Simulation summary

HfNb2CN2 (Immm) by PBEsol → a 3.151 Å, b-axis length 4.462 Å, c lattice constant 9.389 Å, crystal density 10.17 g/cm³, average distance from each atom to its closest neighbor 2.194 Å
Ga5PSb4 (P4/mmm) by r²SCAN → a 3.627 Å, c lattice constant 16.51 Å, crystal density 6.627 g/cm³, average distance from each atom to its closest neighbor 2.941 Å, shortest Sb nearest-neighbour distance 2.982 Å, longest center-to-vertex distance in the Sb coordination polyhedron 3.627 Å
MgNiTi2O6 (R3) by PBEsol → a 5.019 Å, c lattice constant 13.75 Å, crystal density 4.561 g/cm³, average distance from each atom to its closest neighbor 1.899 Å, shortest Ti nearest-neighbour distance 1.865 Å, longest center-to-vertex distance in the Ti coordination polyhedron 2.097 Å
BiSbSTe2 (R3m), +2.4% biaxial strain in the (0001) plane by PBE+D3(BJ) → a 4.298 Å, c lattice constant 28.13 Å, crystal density 6.843 g/cm³, average distance from each atom to its closest neighbor 2.949 Å, shortest Bi nearest-neighbour distance 3.044 Å, longest center-to-vertex distance in the Bi coordination polyhedron 3.292 Å
clausthalite (lead selenide), at 1 GPa by PBEsol → a 6.066 Å, crystal density 8.514 g/cm³, average distance from each atom to its closest neighbor 3.033 Å, shortest Pb nearest-neighbour distance 3.033 Å, longest center-to-vertex distance in the Pb coordination polyhedron 3.033 Å, relative volume variation -1.787 % [observed: PbSe (cubic, Fm-3m) at ambient pressure: density 8.15 g/cm³; PbSe (rock salt, Fm-3m) at ambient pressure: a = 6.14 Å (298 K)]
Li2IrO3 (lithium iridate) (C2/m), +2% uniaxial strain along [001] by PBEsol → a 9.797 Å, b-axis length 5.960 Å, c lattice constant 5.359 Å, crystal density 5.483 g/cm³, average distance from each atom to its closest neighbor 1.873 Å, shortest O nearest-neighbour distance 1.791 Å
SnSiGeO6 (P2) by LDA → a 5.326 Å, b-axis length 5.964 Å, c lattice constant 5.451 Å, crystal density 3.438 g/cm³, average distance from each atom to its closest neighbor 1.682 Å, ∠(a, c) of the conventional cell 118.4 deg
Rh2O3(III)-type indium oxide by r²SCAN → a 5.515 Å, b-axis length 5.700 Å, c lattice constant 15.95 Å, crystal density 7.356 g/cm³, average distance from each atom to its closest neighbor 2.128 Å, shortest O nearest-neighbour distance 2.109 Å [observed: In2O3 (bcc, Ia-3): density 7.18 g/cm³]
Al2PAs (Cm), -0.8% biaxial strain in the (001) plane by PBE → a 6.828 Å, b-axis length 11.83 Å, c lattice constant 6.901 Å, crystal density 3.025 g/cm³, average distance from each atom to its closest neighbor 2.400 Å, shortest P nearest-neighbour distance 2.370 Å
LaCrGe3 (P63/mmc), no spin by PBE → a 6.230 Å, c lattice constant 5.638 Å, crystal density 7.165 g/cm³, average distance from each atom to its closest neighbor 2.623 Å [observed: LaCrGe3 (P63/mmc): a = 6.198, c = 5.765 Å (polycrystal, 295 K, powder X-ray diffraction)]
WMoO4 (P-6m2) by PBE+D3(BJ) → a 2.818 Å, c lattice constant 10.02 Å, crystal density 8.283 g/cm³, average distance from each atom to its closest neighbor 2.039 Å
ZrCoSi (Pnma) by PBE → a 6.474 Å, b-axis length 3.859 Å, c lattice constant 7.123 Å